First-principles data

At the HSE06 level, indium trichloride (space group C2/m) shows a cell volume per atom of 32 Å3/atom.

According to vdW-DF2, chromium germanium carbide MAX phase has a cell volume per atom of 12 Å3/atom.

According to HSE06+D3, monoclinic lanthanum orthophosphate has a cell volume per atom of 12 Å3/atom. Experimentally, it has a volume of 12.66 Å³/atom (diffraction).

At the HSE06 level, boron subphosphide (space group R-3m) shows a cell volume per atom of 9 Å3/atom.

At the PBEsol level, iron trigallide (space group P42/mnm) shows a cell volume per atom of 15 Å3/atom. In experiments on it, the volume is 16.07 Å³/atom (diffraction).

According to optB88-vdW, L12 ScPt3 (space group Pm-3m) has a cell volume per atom of 16 Å3/atom. As measured, ScPt3 (Pm-3m) has a volume of 15.45 Å³/atom (diffraction).

At the PBE+D3 level, BaMn2P2 (space group I4/mmm) shows a cell volume per atom of 18 Å3/atom. Experimentally, it has a volume of 21.29 Å³/atom (diffraction).

At the BLYP level, monoclinic double perovskite NbInSr2O6 shows a cell volume per atom of 14 Å3/atom. As measured, it has a volume of 13.35 Å³/atom (diffraction).

At the vdW-DF-cx level, IrEuGe3 (space group I4mm) shows a cell volume per atom of 19 Å3/atom.

At the rev-vdW-DF2 level, L12 CrPt3 (space group Pm-3m) shows a cell volume per atom of 15 Å3/atom. In the lab, it shows a volume of 14.52 Å³/atom (diffraction).

At the HSE06 level, AgLaSb2 (space group P4/nmm) shows a cell volume per atom of 27 Å3/atom.

According to rev-vdW-DF2, rock salt thorium nitride (space group Fm-3m) has a cell volume per atom of 17 Å3/atom. When it is measured, the volume is 17.07 Å³/atom (diffraction).

According to r²SCAN, D023 zirconium trialuminide (space group I4/mmm) has a cell volume per atom of 17 Å3/atom. In experiments on it, the volume is 17.34 Å³/atom (diffraction).

At the AM05 level, tetragonal BaTiO3 (space group P4mm) shows a cell volume per atom of 13 Å3/atom. Experimentally, it has a volume of 12.85 Å³/atom (diffraction).

According to PBE, cubic perovskite potassium niobium oxide has a cell volume per atom of 13 Å3/atom. Measurements on KNbO3 (P4mm) find a volume of 12.98 Å³/atom (diffraction).

At the AM05 level, RhLa (space group Cmcm) shows a cell volume per atom of 23 Å3/atom.

According to LAK, TaPbSe2 (space group P-6m2) has a cell volume per atom of 26 Å3/atom. Experiment gives TaPbSe2 (P-6m2) a volume of 23.96 Å³/atom (diffraction).

At the PBE level, HfAg (space group P4/nmm) shows a cell volume per atom of 20 Å3/atom.

At the revPBE+D3 level, TbMnO3 (space group Pnma) shows a cell volume per atom of 11 Å3/atom. As measured, TbMnO3 (Pnma) has a volume of 11.43 Å³/atom (diffraction).

At the SCAN level, zinc hexathiohypodiphosphate (space group C2/m) shows a cell volume per atom of 20 Å3/atom.

According to PBE+D3, cubic rubidium manganese trifluoride has a cell volume per atom of 16 Å3/atom.

According to r²SCAN0, Rb2CO3 (space group P21/c) has a cell volume per atom of 18 Å3/atom. In experiments on it, the volume is 17.97 Å³/atom (diffraction).

At the PBE+D3 level, PdGd (space group Cmcm) shows a cell volume per atom of 22 Å3/atom. In experiments on it, the volume is 22.41 Å³/atom (diffraction).

According to r²SCAN0, tremolite Ca2Mg5Si8O24H2 has a cell volume per atom of 11 Å3/atom. Measurements on it find a volume of 11.04 Å³/atom (diffraction).

At the AM05 level, SrHI3O9 (space group P21/c) shows a cell volume per atom of 15 Å3/atom.

At the HSE06 level, GdRh2Si2 (space group I4/mmm) shows a cell volume per atom of 16 Å3/atom.

At the r²SCAN level, Re4Si7 (space group Cm) shows a cell volume per atom of 14 Å3/atom.

According to rev-vdW-DF2, NiAs-type PtSn (space group P63/mmc) has a cell volume per atom of 21 Å3/atom. In the lab, PtSn (P63/mmc) shows a volume of 19.81 Å³/atom (diffraction).

According to vdW-DF2, In2SrAs2 (space group P63/mmc) has a cell volume per atom of 32 Å3/atom.

At the LDA level, hcp hafnium metal (space group P63/mmc) shows a cell volume per atom of 21 Å3/atom. As measured, Hf (P63/mmc) has a volume of 22.35 Å³/atom (diffraction).

At the optB86b-vdW level, SnZnLi2Se4 (space group Pc) shows a cell volume per atom of 25 Å3/atom. Experiment gives it a volume of 24.45 Å³/atom (296 K, diffraction).

According to rVV10, alpha-SrSiO3 (space group C2/c) has a cell volume per atom of 15 Å3/atom. In the lab, SrSiO3 (C2/c) shows a volume of 14.92 Å³/atom (293 K, diffraction).